Calculated properties

formula; symmetry; system; functional; remark; result; experimental value
tetragonal SnCd3Te4; #123; -; PBE; doubtful; D(E) averaged from about 0.4 eV below to about 0.4 eV above E_F 0.255 states/eV per atom; -
monoclinic Ni2FeOsB4; #6; -; MS2; -; D(E) averaged from about 0.4 eV below to about 0.4 eV above E_F 0.382 states/eV per atom; -
trigonal ZrTi2S3Se3; #156; -; r2SCAN; -; D(E) averaged from about 0.4 eV below to about 0.4 eV above E_F 0.198 states/eV per atom; -
delta′-NbN; P63/mmc; -; r2SCAN; -; D(E) averaged from about 0.4 eV below to about 0.4 eV above E_F 0.180 states/eV per atom; -
Cu5Zn8; I-43m; neutral Cu-on-Zn antisite (11-fold site), 26-atom cell; PBE; doubtful: the average over energy may be far from the value at the Fermi level itself, and can even change the other way; D(E) averaged from about 0.4 eV below to about 0.4 eV above E_F 0.237 states/eV per atom; -
LaOs4As12; Im-3; P substituting for As, 1 in 24; PBE; -; D(E) averaged from about 0.4 eV below to about 0.4 eV above E_F 0.301 states/eV per atom; -
ThGa; Pnma; -; r²SCAN+rVV10; -; D(E) averaged from about 0.4 eV below to about 0.4 eV above E_F 0.805 states/eV per atom; -
CuAu-type BiLi; -; zinc on the lithium site, dopant: Zn, 25%; PBEsol; -; D(E) averaged from about 0.4 eV below to about 0.4 eV above E_F 0.362 states/eV per atom; -
orthorhombic PtGe2; #58; gallium on the germanium site, 12.5% Ga doping, +1% biaxial strain in the (100) plane; PBE; -; D(E) averaged from about 0.4 eV below to about 0.4 eV above E_F 0.445 states/eV per atom; -
tetragonal V2H; #141; -; r2SCAN; -; D(E) averaged from about 0.4 eV below to about 0.4 eV above E_F 0.650 states/eV per atom; -
C15 MgZn2; Fd-3m; Hf substituting for Mg, 1 in 8; revPBE; -; D(E) averaged from about 0.4 eV below to about 0.4 eV above E_F 0.337 states/eV per atom; -
rhombohedral MoSi4C5; #160; -; PBEsol; doubtful: the average over energy may be far from the value at the Fermi level itself, and can even change the other way; D(E) averaged from about 0.4 eV below to about 0.4 eV above E_F 0.187 states/eV per atom; -
KNi2Se2; I4/mmm; neutral Ni vacancy, 25-atom cell; PBEsol; -; D(E) averaged from about 0.4 eV below to about 0.4 eV above E_F 1.020 states/eV per atom; -
rhombohedral Bi2CuAgLi4; #160; neutral antisite lithium on the silver sublattice, 32-atom supercell; vdW-DF2; -; D(E) averaged from about 0.4 eV below to about 0.4 eV above E_F 0.078 states/eV per atom; -
rhombohedral Zn17La2; #166; zirconium on the lanthanum site, 1 of 4 replaced; r2SCAN; -; D(E) averaged from about 0.4 eV below to about 0.4 eV above E_F 0.233 states/eV per atom; -
tetragonal HfC; #139; phosphorus on the carbon site, 6.25% P doping, +1% biaxial strain in the (001) plane; PBE; -; D(E) averaged from about 0.4 eV below to about 0.4 eV above E_F 0.153 states/eV per atom; -
cubic Ag; #225; -; LDA; -; "D(E) averaged from about 0.4 eV below to about 0.4 eV above E_F 0.264 states/eV per atom; Voigt–Reuss–Hill shear modulus 38.77 GPa; isotropic Young's modulus in the Voigt–Reuss–Hill (VRH) scheme 106.3 GPa; elastic stiffness coefficient c11 162.4 GPa; elastic stiffness coefficient c12 125.1 GPa; elastic stiffness coefficient c44 62.96 GPa"; shear modulus = 30.3 GPa (fcc), Young's modulus = 76 GPa (fcc), C11 = 124 GPa (single crystal, 300 K), C12 = 97.3 GPa (0 K, adiabatic), C44 = 44.8 GPa (single crystal, 293 K, ultrasonic)
rhombohedral HfTiCN; #160; -; WC; -; D(E) averaged from about 0.4 eV below to about 0.4 eV above E_F 0.300 states/eV per atom; -
L21 InMnNi2; -; -; r2SCAN; -; "D(E) averaged from about 0.4 eV below to about 0.4 eV above E_F 0.583 states/eV per atom; spin polarization around the Fermi energy -38.36 %; maximum local spin moment 3.915 μ_B"; ordered moment = 3.7 μB (for Mn, 15 K, XMCD)
ZrTa2C3; P-3m1; Hf substituting for Zr, 1 in 4; PBEsol; -; D(E) averaged from about 0.4 eV below to about 0.4 eV above E_F 0.292 states/eV per atom; -
SnGe; F-43m; P substituting for Ge, 25% P; PBEsol; doubtful; D(E) averaged from about 0.4 eV below to about 0.4 eV above E_F 0.291 states/eV per atom; -
monoclinic GaB6As; #5; neutral boron-site vacancy (site 12 of 12), 32-atom supercell; PBE; -; D(E) averaged from about 0.4 eV below to about 0.4 eV above E_F 0.110 states/eV per atom; -
trigonal NiCr3Sb4; #164; arsenic on the antimony site (next to 6 Cr), dopant: As, 25%; r²SCAN+rVV10; -; "D(E) averaged from about 0.4 eV below to about 0.4 eV above E_F 0.475 states/eV per atom; spin polarization around the Fermi energy 6.29 %; total spin magnetic moment of the cell 9.801 μ_B; maximum local spin moment 3.330 μ_B"; -
orthorhombic Ti4ZrN5; #71; bismuth on the titanium site (site 1 of 2), dopant: Bi, 25%; revTPSS; -; D(E) averaged from about 0.4 eV below to about 0.4 eV above E_F 0.392 states/eV per atom; -